[DFT (PBEsol)] HgZnO2 (P3m1), (11-20) slab, slab thickness = 10.0 Å: theoretical VBM–CBM gap = 0.69 eV
[DFT (PBEsol)] LiMg2Sn (Cm): theoretical VBM–CBM gap = 0.00 eV
[hybrid DFT (HSE06)] Sn3SeTe2 (P-3m1), (11-20) surface, 8.9 Å film: theoretical VBM–CBM gap = 1.01 eV
[DFT (PBEsol)] hexagonal palladium silicide, (10-10) slab, slab thickness = 16.7 Å: theoretical VBM–CBM gap = 0.00 eV [measured: bulk Pd2Si (P-62m): band gap = 0 eV (a metal, no gap)]
[r2SCAN+D3(BJ)] BeSiCTe (R3m), sheet, 2 layers: theoretical VBM–CBM gap = 0.00 eV
[HSE06@PBE] SnSi2O6 (C2): theoretical VBM–CBM gap = 5.08 eV
[HSE06@PBE] fergusonite yttrium niobate: theoretical VBM–CBM gap = 5.64 eV [measured: band gap = 4.56 eV (monoclinic fergusonite, powder, 300 K, diffuse reflectance)]
[HSE06+D3(BJ)] CdI2 (R3m), sheet, 3 layers: theoretical VBM–CBM gap = 3.26 eV [measured: bulk CdI2 (P63mc): band gap = 3.47 eV (an indirect gap, at an unstated temperature, from the absorption edge)]
[HSE06@PBE] rutile GeO2 (P42/mnm), (110) surface, 6.3 Å film: theoretical VBM–CBM gap = 3.58 eV [measured: bulk GeO2 (rutile, P42/mnm): optical gap = 5.35 eV (direct-allowed transition)]
[hybrid DFT (HSE06)] Sn2GeSe6 (C2/m), sheet, 3 layers: theoretical VBM–CBM gap = 0.93 eV
[DFT (LDA)] SnSiC2 (P-4m2): theoretical VBM–CBM gap = 1.11 eV
[HSE06@PBE] GaAlAs2 (Cm): theoretical VBM–CBM gap = 1.65 eV
[DFT (LDA)] Al8C3Ge3 (Cm): theoretical VBM–CBM gap = 0.00 eV
[DFT (PBEsol)] TaNbW2O8 (Cmm2), (010) slab, slab thickness = 10.5 Å: theoretical VBM–CBM gap = 0.00 eV
[PBE0@PBE] HfZr3Se8 (P-3m1), isolated sheet, 3-layer slab: theoretical VBM–CBM gap = 1.74 eV
[DFT (PBE)] CaMg (R-3m), (11-20) surface, 11.1 Å film: theoretical VBM–CBM gap = 0.00 eV
[DFT (r2SCAN)] PdNiSi2, (010) film, about 11 Å thick (on the ordered crystal's own axes), with Ge for the outermost Si: theoretical VBM–CBM gap = 0.00 eV
[DFT (PBEsol)] CdZn5S4Se2 (Cm): theoretical VBM–CBM gap = 1.33 eV
[HSE06@PBE] SnGeBi4Te8 (Cm) (remark: doubtful: the step to a band edge, which was taken from another method's bands, may not hold here): theoretical VBM–CBM gap = 0.19 eV
[DFT (PBE)] Si2CN4 (Aea2), (100) slab, slab thickness = 11.0 Å: theoretical VBM–CBM gap = 3.68 eV
[BLYP] corundum-type gallium oxide, (0001) slab, slab thickness = 6.7 Å: theoretical VBM–CBM gap = 3.14 eV [measured: bulk Ga2O3 (α, corundum, R-3c): band gap = 5.1 eV]
[DFT (PBE)] marcasite-type nickel diantimonide, (001) slab, slab thickness = 11.7 Å: theoretical VBM–CBM gap = 0.00 eV
[HSEsol] InGaAs2 (Pmn21), (100) slab, slab thickness = 8.3 Å: theoretical VBM–CBM gap = 1.68 eV [measured: bulk Ga0.5In0.5As (alloy, F-43m): band gap = 0.75 eV]
[DFT (PBEsol)] lutetium fluoride (LuF3) (P-3m1): theoretical VBM–CBM gap = 6.50 eV
[DFT (r2SCAN)] IrRh2Sn (I4/mmm): theoretical VBM–CBM gap = 0.00 eV
[DFT (PBEsol)] InGaZnO4 (R3m), (11-20) surface, 5.0 Å film (remark: doubtful: the cells may differ in a second way, such as a distortion that only some of them made, so their differences needn't come from the stated change): theoretical VBM–CBM gap = 1.11 eV [measured: bulk InGaZnO4 (R-3m): band gap = 3.5 eV (single crystal)]
[RPBE] NbPt2 (Immm), (001) slab, slab thickness = 12.7 Å: theoretical VBM–CBM gap = 0.00 eV
[HSE06@PBE] Ga2S2Se (Cc), (010) slab, slab thickness = 9.8 Å: theoretical VBM–CBM gap = 2.52 eV
[GFN1-xTB (tight binding)] PbSi2Ge2C5 (R3m): theoretical VBM–CBM gap = 1.74 eV
[DFT (r2SCAN)] TiNbB2 (Amm2), (010) surface, 8.2 Å film: theoretical VBM–CBM gap = 0.00 eV
[DFT (PBE)] InGaSTe, isolated sheet: theoretical VBM–CBM gap = 1.51 eV
[DFT (PBEsol)] ZrO2, (001) film, about 8 Å thick, with Se for the outermost O: theoretical VBM–CBM gap = 0.76 eV